Computed values

compound, space group, case, experiment, method, remark, calculated band gap [eV]
tetragonal zircon BiVO4, I41/amd, -, -, HSEsol, -, 3.7
SbSeI, Pnma, -, "band gap = 1.7 eV (powder, diffuse reflectance)", r2SCAN0, -, 2.9
YSAG (yttrium scandium aluminum garnet), -, -, "band gap = 6.0 eV (garnet, 298 K)", r2SCAN+D4, -, 5.0
1T-zirconium diselenide, -, structure relaxed with r2SCAN+rVV10, band gap = 1.2 eV, G0W0 from r2SCAN, -, 1.2
thallium selenoiodide, P4/mnc, structure relaxed with r2SCAN+rVV10, "band gap = 1.86 eV (tetragonal, direct)", CAM-B3LYP, -, 4.2
1T-vanadium diselenide, -, -, -, SCAN, -, 0.0
ZrGeTe4, Cmc21, on the r2SCAN+rVV10 structure, band gap = 0.5 eV (photoresponse onset), r2SCAN0, -, 1.5
ScSI, Pmmn, -, -, PBEsol, -, 1.6
zircon-type yttrium chromate(V), -, -, -, revPBE, -, 0.0
rocksalt samarium monosulfide, -, valence configuration includes 4f, "band gap = 0.2 eV (semiconducting, 4f-5d separation)", BLYP, -, 0.0
orthorhombic indium vanadate, -, geometry optimized with r2SCAN, -, mTASK, -, 4.3
magnesium tetraboride, Pnma, -, -, HSE06, -, 0.7
magnesium thiogallate, C2/c, -, -, B3LYP, -, 3.3
SmK3As2S8, C2/c, -, band gap = 2.2 eV (UV/vis/NIR spectroscopy), LAK, 4f levels left out, 2.2
beta-ferrous sulfate, -, -, -, rVV10, -, 0.4
scheelite-type lithium gadolinium fluoride, -, -, -, HSE06+D3, -, 10.1
PrScO3, Pnma, -, band gap = 4.74 eV, BEEF-vdW, 4f levels left out, 4.3
CsCdAuS2, Cmme, -, CsCdAuS2 (phase not stated): band gap = 3.0 eV, HSEsol, -, 3.0
tetragonal strontium molybdate, -, geometry optimized with r2SCAN, -, PBEsol with ACBN0's U's, -, 4.6
Cu3Ba2NaS5, C2/m, geometry optimized with r2SCAN, -, PBE0, -, 2.3
thorium oxyselenide, P4/nmm, geometry optimized with r2SCAN, "band gap = 1.65 eV (single crystal, single-crystal optical absorption)", DD-r2SCANH with spin-orbit coupling, -, 1.7
portlandite (calcium hydroxide), -, -, -, vdW-DF3-opt2, -, 4.2
tetragonal LaOCl, P4/nmm, -, -, revTPSS, -, 4.1
Pb2RbBr5, I4/mcm, structure relaxed with r2SCAN+rVV10, "optical gap = 3.51 eV (tetragonal layered, powder, optical absorption spectroscopy)", CAM-B3LYP, -, 6.5